First-principles data

PET-OMat-S (machine-learned potential) gives TiCoCuAg (P4mm) an elastic modulus C44 of 62.80 GPa and a Poisson's ratio (Hill) of 0.370.
GGA-PBEsol predicts that Pt has an elastic modulus C44 of 81.07 GPa, a Poisson's ratio (Hill) of 0.391, a longitudinal wave velocity of the polycrystalline aggregate of 4.214 km/s, a shear sound speed (polycrystalline) of 1.782 km/s and a Debye temperature Θ_D from the average sound velocity of 243.4 K. Experimentally, it has a C44 of 76.5 GPa (single crystal, 300 K), a Poisson's ratio of 0.39, a longitudinal speed of sound of 3.96 km/s (298 K), a transverse speed of sound of 1730 m/s (293 K) and a Debye temperature of 230 K (moderate-temperature value).